{"compound": "Mo3WP4Br4", "system": "sheet", "method": "PW91", "remark": "doubtful", "conduction band minimum below the vacuum level [eV]": 3.2}
{"compound": "CdSnTe₂(112̄0) slab", "space_group": "R3̄m", "system": "film 4.4 angstroms in thickness", "method": "PBEsol", "conduction band minimum below the vacuum level [eV]": 4.1}
{"compound": "CuPt-ordered Ga2PAs", "space_group": "R3m", "system": "(11-20) surface, 7.8 Å film", "method": "PBE0@PBE", "conduction band minimum below the vacuum level [eV]": 3.5}
{"compound": "SnSi5", "space_group": "P3m1", "system": "(11-20) surface, 6.0 Å film, hydrogen-capped", "method": "HSE06@PBE", "conduction band minimum below the vacuum level [eV]": 3.1}
{"compound": "BiSbSeTe₂", "space_group": "R3m", "system": "nanosheet, 2 layers thick", "method": "revPBE+D3(BJ)", "remark": "doubtful", "conduction band minimum below the vacuum level [eV]": 4.3}
{"compound": "Ge₂SiN₄(0 1 0) slab", "space_group": "P2₁/m", "system": "film 6.0 angstroms in thickness", "method": "PBEsol", "conduction band minimum below the vacuum level [eV]": 4.9}
{"compound": "BaAgO2", "space_group": "Cmcm", "system": "(001) surface, 8.7 Å film", "method": "PBE", "conduction band minimum below the vacuum level [eV]": 3.3}
{"compound": "MoSeTe", "space_group": "P3̄m1", "system": "nanosheet, 3 layers thick", "method": "vdW-DF-cx", "remark": "doubtful", "conduction band minimum below the vacuum level [eV]": 4.5}
{"compound": "ordered Mg₀.₅Cd₀.₅S(112̄0) slab", "space_group": "R3̄m", "system": "film 15.2 angstroms in thickness", "method": "HSE06@PBE", "conduction band minimum below the vacuum level [eV]": 4.0}
{"compound": "B1 PbTe(0 0 1) slab", "system": "film 9.6 angstroms in thickness", "method": "PBE", "conduction band minimum below the vacuum level [eV]": 3.8, "expt.": "PbTe (cubic, Fm-3m): electron affinity 4.6 eV (298 K)"}
{"compound": "2H-SnS2", "space_group": "P-3m1", "system": "sheet, 3 layers", "method": "HSE06@PBE", "conduction band minimum below the vacuum level [eV]": 5.0, "expt.": "SnS2 (P-3m1): electron affinity 4.24 eV"}
{"compound": "BN", "space_group": "P6̄m2", "system": "nanosheet, 2 layers thick", "method": "HSE06@PBE", "remark": "doubtful", "conduction band minimum below the vacuum level [eV]": 1.0, "expt.": "BN (cubic, F-43m): electron affinity -0.3 eV"}
{"compound": "CaMg2Sb2", "space_group": "P-3m1", "system": "(10-11) surface, 14.2 Å film", "method": "PBE+D3", "conduction band minimum below the vacuum level [eV]": 4.0}
{"compound": "chalcopyrite GaCuSe₂(1 1 0) slab", "space_group": "I4̄2d", "system": "film 4.0 angstroms in thickness", "method": "r²SCAN+D3(BJ)", "conduction band minimum below the vacuum level [eV]": 3.5, "expt.": "GaCuSe2 (I-42d): electron affinity 4 eV"}
{"compound": "Al₃AsSb₂(0 1 0) slab", "space_group": "Imm2", "system": "film 6.3 angstroms in thickness", "method": "PBEsol", "conduction band minimum below the vacuum level [eV]": 5.1}
{"compound": "Pb₆S₅Se(1 0 0) slab", "space_group": "C2/m", "system": "film 12.8 angstroms in thickness", "method": "LAK", "conduction band minimum below the vacuum level [eV]": 3.1}
{"compound": "orthorhombic GeS", "space_group": "Pnma", "system": "sheet, 1 layer", "method": "HSE06@PBE", "conduction band minimum below the vacuum level [eV]": 3.0, "expt.": "GeS (Pnma): electron affinity 4.11 eV (photoemission ionisation energy minus band gap)"}
{"compound": "α-quartz SiO2", "space_group": "P3221", "system": "(0001) surface, 7.3 Å film", "method": "PBEsol+D3(BJ)", "conduction band minimum below the vacuum level [eV]": 4.7, "expt.": "SiO2 (phase not stated): electron affinity 0.9 eV"}
{"compound": "hexagonal LaCl₃(0001) slab", "system": "film 8.8 angstroms in thickness", "method": "HSE06", "conduction band minimum below the vacuum level [eV]": 2.3}
{"compound": "alpha-Li₂O(1 1 1) slab", "system": "film 15.9 angstroms in thickness", "method": "r²SCAN", "conduction band minimum below the vacuum level [eV]": 0.7}
{"compound": "GeBiSbTe₄", "space_group": "P2₁/m", "system": "nanosheet, 1 ML", "method": "LDA", "conduction band minimum below the vacuum level [eV]": 4.3}
{"compound": "MgLiN(0 0 1) slab", "space_group": "Pnma", "system": "film 7.5 angstroms in thickness", "method": "PBE", "conduction band minimum below the vacuum level [eV]": 2.6}
{"compound": "tetragonal SnO", "system": "nanosheet, 2 layers thick", "method": "PBE+D3", "conduction band minimum below the vacuum level [eV]": 3.3, "expt.": "SnO (P4/nmm): electron affinity 3.8 eV (printed film about 4 nm thick, UPS)"}
{"compound": "BiSc₂O₄Br", "system": "(101)-oriented film, around 7 Å in thickness, indices relative to the ordered structure's axes", "method": "PBEsol", "conduction band minimum below the vacuum level [eV]": 2.6}